{"formula": "Pb2HfTiO6", "sg": "I4/m, No. 87", "xc": "GGA-PBE", "volume [Å³ per atom]": 13}
{"formula": "Sr2CoNiO5", "sg": "P4/mmm, No. 123", "xc": "WC", "volume [Å³ per atom]": 12}
{"formula": "V2Te3", "sg": "R-3, No. 148", "xc": "PET-OMat-S (machine-learned potential)", "volume [Å³ per atom]": 25}
{"formula": "rock-salt CdS", "sg": "Fm-3m", "xc": "DFT-LDA", "volume [Å³ per atom]": 19, "measured": "CdS (F-43m): volume = 24.81 Å³/atom (diffraction)"}
{"formula": "Li8SeS3", "sg": "Pm-3m, No. 221", "xc": "GGA-PBEsol", "volume [Å³ per atom]": 16}
{"formula": "HfZr", "sg": "P-3m1, No. 164", "xc": "PET-OMAD-S (machine-learned potential)", "volume [Å³ per atom]": 22}
{"formula": "InGa2P2As", "sg": "Imm2, No. 44", "xc": "PET-MAD-S 1.6 (machine-learned potential)", "volume [Å³ per atom]": 23}
{"formula": "diamond cubic silicon", "xc": "GGA-PBE", "volume [Å³ per atom]": 20, "measured": "volume = 20.02 Å³/atom (298 K, diffraction)"}